Calculated properties

Compound; Space group; System; expt.; Functional; Remark; Result
Li2TlGaSe4 (lithium thallium gallium selenide); Fmm2; -; -; PET-OMAD-S (machine-learned potential); -; volume 24.6 Å³ per atom
FePtPdCu intermetallic; F-43m; -; -; DFT-HSE06; -; calculated band gap 0.00 eV
Hg3Zn2CdSe3Te3; Cm; -; -; DFT-HSE06; -; calculated band gap 0.44 eV
Mn6Fe3Co2Ni intermetallic; Cm; ε_biax = +1.5% in the (001) plane, all other strains zero; -; r2SCAN+rVV10; -; density of states within about 0.4 eV of the Fermi level 1.320 states/eV per atom
ordered Cd0.5Hg0.5S0.25Se0.75; P3m1; -; -; DFT-r2SCAN; -; volume 28.4 Å³ per atom
Cu2GaAlSe4; C2; -; CuAl0.5Ga0.5Se2 (alloy): band gap = 2.21 eV (single crystal, 10 K, from A exciton series, wavelength-modulated reflectivity); DFT-r2SCAN; -; calculated band gap 0.99 eV
germanium oxide; Pbca; -; GeO2 (rutile, P42/mnm): band gap = 4.68 eV (10 K, optical absorption); DFT-HSE06; -; calculated band gap 4.07 eV
Li2YAsO4; P2/m; -; -; MACE-MPA-0 (machine-learned potential); -; formation energy -2.15 eV per atom
CrCo2Ge; P4/mmm; -1.6% biaxial strain in the (110) plane; -; PET-OMat-S (machine-learned potential); -; volume 11.7 Å³ per atom
ordered SrTe0.25Se0.75; P4/mmm; -; -; SevenNet-0 (machine-learned potential); -; "elastic constant C44 16.85 GPa; Poisson's ratio (Hill average) 0.272; longitudinal speed of sound in a polycrystal 3.762 km/s; transverse speed of sound in a polycrystal 2.105 km/s; elastic Debye temperature 217.2 K"
C3H6CrN2O6; P21/m; ε_biax = -0.75% in the (001) plane; -; DFT-HSE06; -; "calculated smallest direct gap 2.872 eV; hole mass (harmonic mean over directions) 4.868 m_e"
ordered Cd0.5Zn0.5Te; P-4m2; +3% strain along the [110] axis, no transverse cell relaxation; -; DFT-r2SCAN; -; mean electron effective mass 0.10 electron masses
Rh5Pt intermetallic; P4/mmm; -; -; DFT-HSE06; doubtful: it includes the strain energy of another functional's geometry; formation energy -0.01 eV per atom
BaFe4InO7 (barium iron indium oxide); F-43m; -; -; rMS-RPBEl; "not the ground state; doubtful: it includes the strain energy of another functional's geometry"; formation energy -1.33 eV per atom
Ta4Mo3 intermetallic; C2/m; ε_biax = -1% in the (001) plane; -; SOGGA11; -; "density of states within about 0.2 eV of the Fermi level 0.687 states/eV per atom; energy relative to the unstrained cell 4.079 meV/atom; mean in-plane stress, positive in tension -3.481 GPa"
Ti8SiC3; R-3m; ε_biax = +2.4% in the (10-10) plane, all other strains zero; -; PET-OMat-S (machine-learned potential); -; "energy relative to the unstrained cell 9.811 meV/atom; mean in-plane stress, positive in tension 4.326 GPa"
Fe2PdB2; P4/mbm; -; -; PBEsol+DMFT; -; "largest lasting moment of a d shell in the paramagnet 1.101 μB; largest instantaneous moment of a d shell 2.017 μB; mass enhancement of the quasiparticles 2.563"
Ru3Ga; Pm-3m; -; -; DFT-r2SCAN; -; formation energy 0.16 eV per atom
ordered Ba3Mg0.5Hg0.5; I4/mmm; -; -; HSE03; -; lowest optical phonon at the zone centre (negative if imaginary) 27.95 cm⁻¹
chalcopyrite-type zinc tin diphosphide; -; ε_biax = +1% in the (001) plane; -; PBEsol+D3(BJ); -; volume 21.9 Å³ per atom
Pb3Be4S3Te4; R3m; -; -; DFT-PBEsol; -; volume 25.2 Å³ per atom
GaAl6BN8; P3m1; -; -; DFT-PBEsol; -; mean electron effective mass 0.33 electron masses
Bi2AsSeCl; I-4m2; at 1 gigapascals; -; DFT-r2SCAN; -; volume 27.4 Å³ per atom
K4Ta3NbO12; Im-3m; +2% biaxial strain in the (111) plane; -; MACE-MPA-0 (machine-learned potential); -; volume 13.5 Å³ per atom